Calculated properties

VSeTe (space group P-3m1), sheet, 2 layers by LDA (remark: doubtful) => electronic density of states near the Fermi level (within about 0.2 eV) 0.376 states/eV per atom, degree of spin polarisation around E_F -23.94 %
CuLa2O4 (space group Cmce, #64), point defect V_Cu^×, 28 atoms/cell by PBE => average outward displacement of the defect's nearest neighbors 0.096 Å, largest host-atom relaxation distance 0.167 Å
SnSi3Ge4 (space group P-43m, #215), point defect Si_i^×, 32 atoms/cell by PBEsol => theoretical gap between the highest occupied and lowest unoccupied levels 0.000 eV
WMo3S6Se2 (space group P3m1), neutral S vacancy (site 3 of 6), 36-atom cell by PBE+D3(BJ) => average outward displacement of the defect's nearest neighbors -0.033 Å, largest host-atom relaxation distance 0.034 Å
BiSbSTe2 (space group R3m, #160) by PBE+D3(BJ) => theoretical E_g^dir 0.391 eV
Sc6TiAlN8 (space group Fm-3m) by MACE-MPA-0 (machine-learned potential) => volume 10.9 Å³ per atom
ZnMg3La4 (space group Im-3m, #229) by PBE => polycrystalline longitudinal sound velocity 3.673 km s⁻¹, polycrystalline transverse sound velocity 2.116 km s⁻¹, Debye temperature derived from elastic moduli 225.3 K
TaTe4 (space group P4/mcc, #124) by PBEsol => volume 28.7 Å³ per atom; vs lab value: TaTe4 (P4cc): volume 28.89 Å³/atom (diffraction)
monoclinic Ga2O3, point defect P_O (site 1 of 3), 1 of 18 replaced by PBE => cell length a 13.01 Å, b-axis lattice constant 3.169 Å, lattice parameter c 5.855 Å, ⟨d⟩ from the doped site to its 3 NNs 2.101 Å, lattice volume change on a per-atom basis 6.981 %
Al2GaInN4 (space group P-42m, #111), point defect V_In^×, 32-atom supercell, referenced to the pure elements by PET-OMat-S (machine-learned potential) => formation energy 5.64 eV
BiSb3Se2Te4 (space group Pm) by SevenNet-0 (machine-learned potential) => Voigt–Reuss–Hill shear modulus 5.55 GPa, polycrystalline Young's modulus (Hill) 15.32 GPa
GeSi3C3Sn (space group P3m1, #156), point defect V_C^× (next to 3 Si and 1 Sn), 32-atom supercell, referenced to the pure elements by LDA (remark: doubtful: it includes the strain energy of another functional's geometry) => formation energy 1.43 eV
MoTi (space group Cmmm, #65), (100) facet, 11.1 Å thick by optB86b-vdW => electron work function 3.89 eV
Ti2LiNaO4 (space group C2/m, #12), (010) facet, 7.3 Å thick by PBEsol => surface energy γ 1.36 J m-2
Au3InO2 (space group R-3m, #166), (0001) facet, 13.5 Å thick by SevenNet-l3i5 (machine-learned potential) => surface energy γ 0.14 J m-2
TaSiC2 (space group P3m1, #156), vanadium at the Si position, 1 of 9 replaced by PBEsol => energy of substitution 0.05 eV